Computed values

crystal & space group & theory & remark & E$_{form}$ [eV atom⁻¹] & experiment \\
\hline
Ga1 In1 Se1 Te1 & P$\bar{6}$m2 & PBE+D3(BJ) & - & -0.35 & - \\
PbCdTe2 & Cm & AM05 & doubtful: it includes the strain energy of another functional's geometry & -0.27 & - \\
Cu1 Mn1 O1 S1 & Pm & PBEsol & - & -0.75 & - \\
Al2 Ga3 In1 P6 & Cm & PBE & - & -0.44 & - \\
Ga2 Ge4 O11 & P$\bar{1}$ & MACE-MPA-0+D3(BJ) (machine-learned potential) & - & -1.85 & - \\
Pb4SSeTe2 & Pm & PET-OMAD-S (machine-learned potential) & - & -0.38 & - \\
Ba1 Hf1 O6 Sr1 Zr1 & F$\bar{4}$3m & SevenNet-l3i5 (machine-learned potential) & - & -3.29 & - \\
InCuAl2O4 & P-6m2 & r²SCAN & - & -2.34 & - \\
C5 Hf4 V1 & R$\bar{3}$m & PBE & doubtful: it includes the strain energy of another functional's geometry & -0.85 & - \\
Al1 S3 Y1 & R32 & PBE & doubtful: it includes the strain energy of another functional's geometry & -1.46 & - \\
O5 Sb1 Ta1 & Cmcm & PBE & - & -1.86 & - \\
WC-type tantalum monocarbide & - & r²SCAN & - & -0.29 & TaC (Fm-3m): formation enthalpy = -144.1 kJ/mol (compiled thermochemical value) \\